First-principles data

| formula | symmetry | case | theory | result | experiment |
|---|---|---|---|---|---|
| In4SnSe4 | Pa-3, No. 205 | - | DFT (PBEsol) | electron effective mass 0.11 electron masses | - |
| TaZn2 | Fd-3m, No. 227 | - | DFT (PBEsol) | volume 14.3 Å³ per atom | - |
| TiGe2O6 | P-31m, No. 162 | fixed ZrGe2O6 cell | DFT (PBEsol) | elastic constant C33 252.2 GPa; elastic constant C44 118.4 GPa; Poisson's ratio (Hill average) 0.216; longitudinal speed of sound in a polycrystal 7.713 km/s; transverse speed of sound in a polycrystal 4.640 km/s; elastic Debye temperature 698.0 K | - |
| Ca3SiO | Imma, No. 74 | under biaxial strain of -4.5% in the (010) plane, other dimensions fixed | HSE03 | computed band gap 0.00 eV | unstrained Ca3SiO (Imma): band gap = 0.87 eV (powder, diffuse reflectance) |